[the RPA on formation and cohesion (on r²SCAN's orbitals)] tetrataenite (NiFe): cohesive energy by the RPA = 4.33 eV per atom, formation energy by the RPA = -0.095 eV per atom
[the RPA on formation and cohesion (on r²SCAN's orbitals)] Al9Co3Y2 (Cmcm): cohesive energy by the RPA = 4.17 eV per atom
[the RPA on formation and cohesion (on r²SCAN's orbitals)] monoclinic Cu2GeS3: cohesive energy by the RPA = 3.51 eV per atom, formation energy by the RPA = -0.42 eV per atom; vs experimental value: formation enthalpy = -214 kJ/mol, or -0.369 eV per atom (by electromotive force measurements)
[the RPA on formation and cohesion (on r²SCAN's orbitals)] Tl3Sc7 (Immm): cohesive energy by the RPA = 3.64 eV per atom, formation energy by the RPA = -0.22 eV per atom
[the RPA on formation and cohesion (on r²SCAN's orbitals)] cubic BAs (F-43m): cohesive energy by the RPA = 4.37 eV per atom
[the RPA on formation and cohesion (on r²SCAN's orbitals)] Tl4Sc3 (R-3): cohesive energy by the RPA = 3.15 eV per atom, formation energy by the RPA = -0.20 eV per atom
[the RPA on formation and cohesion (on r²SCAN's orbitals)] LiSr4B3N6 (Im-3m): cohesive energy by the RPA = 5.01 eV per atom, formation energy by the RPA = -1.22 eV per atom
[the RPA on formation and cohesion (on r²SCAN's orbitals)] Ca3N2 (C2/m): cohesive energy by the RPA = 3.63 eV per atom, formation energy by the RPA = -0.79 eV per atom; vs experimental value: Ca3N2 (Ia-3): formation enthalpy = -0.895 eV/atom
[the RPA on formation and cohesion (on r²SCAN's orbitals)] AlHf2B6 (P6/mmm): cohesive energy by the RPA = 6.15 eV per atom, formation energy by the RPA = -0.649 eV per atom
[the RPA on formation and cohesion (on r²SCAN's orbitals)] Ag2Ta (P6/mmm): cohesive energy by the RPA = 4.16 eV per atom, formation energy by the RPA = 0.36 eV per atom
[the RPA on formation and cohesion (on r²SCAN's orbitals)] C11b MoSi2: cohesive energy by the RPA = 5.53 eV per atom, formation energy by the RPA = -0.44 eV per atom; vs experimental value: formation enthalpy = -31.48 kcal/mol (298 K)
[the RPA on formation and cohesion (on r²SCAN's orbitals)] γ-TeO2: cohesive energy by the RPA = 3.47 eV per atom, formation energy by the RPA = -1.09 eV per atom; vs experimental value: TeO2 (P41212): cohesive energy = 3.57 eV per atom (heats of formation); TeO2 (P43212): formation enthalpy = -321.6 kJ/mol (combustion calorimetry)
[the RPA on formation and cohesion (on r²SCAN's orbitals)] LiSi2N3 (Cmc21): cohesive energy by the RPA = 5.36 eV per atom, formation energy by the RPA = -1.25 eV per atom
[the RPA on formation and cohesion (on r²SCAN's orbitals)] AlTeI (P21/c): cohesive energy by the RPA = 2.95 eV per atom, formation energy by the RPA = -0.74 eV per atom
[the RPA on formation and cohesion (on r²SCAN's orbitals)] PbTe (P63/mmc): cohesive energy by the RPA = 3.03 eV per atom, formation energy by the RPA = -0.42 eV per atom; vs experimental value: PbTe (B1, Fm-3m): formation enthalpy = -73.2 kJ/mol (298 K); PbTe (Fm-3m): cohesive energy = 465 kJ/mol (heats of formation)
[the RPA on formation and cohesion (on r²SCAN's orbitals)] SrSiN2 (P21/c): cohesive energy by the RPA = 5.19 eV per atom, formation energy by the RPA = -1.31 eV per atom